DFT results

| formula | space group | system | measured | theory | remark | result |
|---|---|---|---|---|---|---|
| LiAuTaCl6 | R3 | at 1 GPa | - | DFT (LDA) | - | electronic density of states near the Fermi level (within about 0.2 eV) 0.614 states/eV per atom |
| BiNbS$_2$Se$_2$ | - | free-standing 2D crystal, both in-plane lattice constants changed by +1.5% | - | DFT-PBE | - | strain energy 3.767 meV atom⁻¹; average in-plane stress (tensile positive) 0.887 N/m |
| NbMo$_2$N$_3$ | #187 | (10$\bar{1}$0) in-plane biaxial strain of +1%, no out-of-plane cell relaxation | - | DFT-PBEsol | - | electronic density of states near the Fermi level (within about 0.4 eV) 0.436 states/eV per atom; strain energy 5.281 meV atom⁻¹; mean in-plane normal stress in the tension-positive convention 8.619 GPa |
| gold (Au) | #229 | - | Au (Fm-3m): volume = 16.96 Å³/atom (diffraction) | EAM (force field) | - | cell volume per atom 17 A^3/atom |
| hafnium carbide (HfC) | #186 | - | - | HSE06@PBE | - | calculated bandgap 1.6 eV |
| Bi$_8$Te$_9$ | #166 | - | a = 4.425 Å (powder XRD) | PBE+D3(BJ) | - | cell parameter a 4.411 Å; length of lattice vector c 102.1 Å; mass per unit volume 8.166 g cm⁻³; average distance from each atom to its closest neighbor 3.101 Å |
| Sn$_2$Ge$_2$SeTe$_3$ | #8 | uniaxial [001] strain of -0.75% | - | DFT-PBE | - | cell volume per atom 29 A^3/atom |
| L10 PdFe | P4/mmm | - | a = 2.73, c = 3.73 Å (L1_0, small primitive tetragonal cell) | DFT-PBEsol | - | mass per unit volume 10.23 g cm⁻³; average distance from each atom to its closest neighbor 2.645 Å; cell parameter a 2.662 Å; length of lattice vector c 3.716 Å; average distance from the Fe site to its 12 nearest neighbors 2.651 Å |
| hafnium disulfide (HfS$_2$) | - | free-standing 2D crystal | - | HSEsol | - | calculated bandgap 2.1 eV |
| BaInAs | #194 | - | - | PET-OMAD-S (machine-learned potential) | - | elastic constant C$_{11}$ 47.59 GPa; elastic constant C$_{12}$ 53.30 GPa; elastic constant C$_{13}$ 21.16 GPa; elastic constant C$_{33}$ 56.36 GPa; elastic constant C$_{44}$ 19.07 GPa |
| CaAu$_2$O$_4$ | #88 | - | volume = 12.86 Å³/atom (diffraction) | DFT-r2SCAN | - | cell volume per atom 13 A^3/atom |
| Pb4Mg4S7Se | Cm | - | - | WC | - | m$_e$* 0.62 m₀ |
| HfZr$_2$TiO$_8$ | #8 | +1.5% equibiaxial strain in (010) | - | PET-OMat-S+D3(BJ) (machine-learned potential) | - | cell volume per atom 14 A^3/atom |
| NaBiSe$_2$ | #166 | - | - | HSE06@PBE | - | calculated bandgap 1.6 eV |
| Nb2AsP | Imm2 | +3% shear strain between [010] and [100] | - | DFT-PBE | doubtful | electronic density of states near the Fermi level (within about 0.2 eV) 0.173 states/eV per atom; average electron speed at the Fermi level 3.080 10⁵ m/s |
| bismuth selenide (Bi$_2$Se$_3$) | #62 | +2% equibiaxial strain in (100) | Bi2Se3 (Pnma): a = 11.83, b = 4.09, c = 11.62 Å (diffraction, on the paper's own axes); unstrained Bi2Se3 (rhombohedral, R-3m): density = 7.66 g/cm³ (293 K) | PBE+D3(BJ) | - | cell parameter a 11.45 Å; length of lattice vector b 4.203 Å; length of lattice vector c 11.66 Å; mass per unit volume 7.752 g cm⁻³; average distance from each atom to its closest neighbor 2.811 Å; shortest center-to-vertex distance in the Bi coordination polyhedron 2.746 Å |